According to HSE, AcAg2BS4 [I222] (-3.6% uniaxial strain along [100]) has a V/N of 19.9 A^3/atom.

According to r2SCAN+D3(BJ)-ATM, ZrSe₂I₂ [No. 12] (+2% (001) biaxial strain) has a V/N of 34.1 A^3/atom.

At the LDA level, SiC [No. 187] shows a V/N of 8.8 A^3/atom. As measured, SiC (27-layer polytype, R3m) has a volume of 10.34 Å³/atom (diffraction).

At the PET-MAD-S 1.6 (machine-learned potential) level, hexagonal TiB₂ (+1.2% (101̄0) biaxial strain) shows a V/N of 8.7 A^3/atom. Experiment gives unstrained TiB2 (P6/mmm) a volume of 8.55 Å³/atom (diffraction).